When Ti3Ge in Pm-3n is calculated with PBEsol, the formation energy is -0.47 eV per atom.
We ran PET-MAD-S 1.6 (machine-learned potential) on Sc2TaNbN4 in P3m1 (m/n superlattice, m = 3, n = 3) and found that its formation energy is -1.81 eV per atom.
When Hf2Zr2C2SeS in P-6m2 (m/n superlattice, m = 3, n = 3) is calculated with PET-OMAD-S (machine-learned potential), the formation energy is -1.39 eV per atom.
When BaSrCaSnO in Pmm2 (m/n superlattice, m = 2, n = 2) is calculated with PBEsol, the formation energy is -1.54 eV per atom.
When Mo2Cu3Ni3 in P-6m2 is calculated with MS-B86bl (remark: doubtful: it includes the strain energy of another functional's geometry), the formation energy is 0.21 eV per atom.
When tetragonal silicon disulfide is calculated with optB88-vdW, the formation energy is -0.82 eV per atom. Measurements on SiS2 (Ibam) find a formation enthalpy of -0.88 eV/atom (298 K, thermochemical tables).
When Ti4CoCuAl4 in P4mm (m/n superlattice, m = 2, n = 2) is calculated with HSE06 (remark: doubtful: it includes the strain energy of another functional's geometry), the formation energy is -0.37 eV per atom.
When Cu2Sn in Pnma is calculated with MS-B86bl (remark: doubtful: it includes the strain energy of another functional's geometry), the formation energy is 0.06 eV per atom.
When A15 Nb3Pt in Pm-3n is calculated with r²SCAN, the formation energy is -0.46 eV per atom.
We ran PET-OMat-S (machine-learned potential) on BaCoRhAsP in C222 (m/n superlattice, m = 2, n = 2) and found that its formation energy is -0.79 eV per atom.
We ran r²SCAN+rVV10 on Pd3In in Pm-3m (remark: doubtful: it includes the strain energy of another functional's geometry) and found that its formation energy is -0.47 eV per atom. In experiments on Pd3In (I4/mmm), the formation enthalpy is -212.6 kJ/mol (powder, 320 K, liquid-tin solution calorimetry).
When LiCu2Pd2In in P-4m2 (m/n superlattice, m = 2, n = 2) is calculated with r²SCAN, the formation energy is -0.23 eV per atom.
We ran LDA on ordered Zr0.5Ti0.5Ge2 in Amm2 (remark: doubtful: it includes the strain energy of another functional's geometry) and found that its formation energy is -0.60 eV per atom.
When potassium gold(III) chloride in C2/c is calculated with r²SCAN, the formation energy is -1.11 eV per atom. As measured, KAuCl4 (P21/c) has a formation enthalpy of -609 kJ/mol (isoperibol solution calorimetry).
When Mg2Co2Ga3 in C2/m is calculated with PET-OMat-S (machine-learned potential), the formation energy is -0.22 eV per atom.
We ran PET-OMat-S (machine-learned potential) on Sc4RuCo in I422 and found that its formation energy is -0.34 eV per atom.